| Crystal | Symmetry | System | experiment | Theory | Remark | Calculated band gap [eV] |
|---|---|---|---|---|---|---|
| tin hydride SnH | P-3m1 | - | - | HSE | - | 0.74 |
| 2H delafossite silver aluminate | - | +3.38% shear strain between [11-20] and [0001] | unstrained AgAlO2 (β, cristobalite type): band gap = 2.95 eV | HSE | - | 2.88 |
| titanium tin sulfide TiSnS4 | P3m1 | -3% biaxial strain in the (0001) plane | - | HISS | - | 1.24 |
| zirconium iridium phosphide ZrIrP | F-43m | - | - | DD-RSH-CAM | - | 1.36 |
| ordered GaTe0.5Se0.5 | R3m | +3% biaxial strain in the (0001) plane | GaTe0.5Se0.5 (alloy, monoclinic, C2/m): band gap = 1.8 eV (nanostructure, photoluminescence) | LDA | - | 0.36 |
| intermetallic Y2RuPdZn | Imm2 | - | - | HSEsol | - | 0.00 |
| barium nickel titanium oxide BaNi2Ti2O7 | I4/mmm | - | - | GGA-PBEsol | not the ground state | 0.00 |
| intermetallic BaPtCd3 | I4mm | - | - | HSE | - | 0.00 |
| Sr3S2Se | P-3m1 | - | - | B3LYP | - | 3.67 |
| Ba4N2HI | R-3m | - | - | LDA | - | 1.06 |
| CuPt-ordered Ga0.5Al0.5As | - | - | - | GW (G₀W₀@PBE) | - | 0.65 |
| Al3BP3Sb | P3m1 | at 2 GPa | - | TM | - | 0.00 |
| Ga4AlP2Bi3 | R3m | - | - | r2SCAN+rVV10 | - | 0.00 |
| trigonal lithium niobate | - | -1.2% uniaxial strain along [0001] | unstrained LiNbO3 (trigonal, R3c): band gap = 4.2 eV (single crystal) | optPBE-vdW | - | 3.49 |
| intermetallic MgScZnGa | Pmmm | - | - | HISS | - | 0.00 |
| PbCdSTe | P3m1 | - | - | HSE | - | 1.39 |